2H-CuAlO2 [P63/mmc] by PBEsol (remark: without LO-TO splitting) -> highest zone-center phonon 834 cm⁻¹; vs measured: CuAlO2 (delafossite, R-3m): highest zone-centre phonon 767 cm⁻¹ (powder, Raman spectroscopy)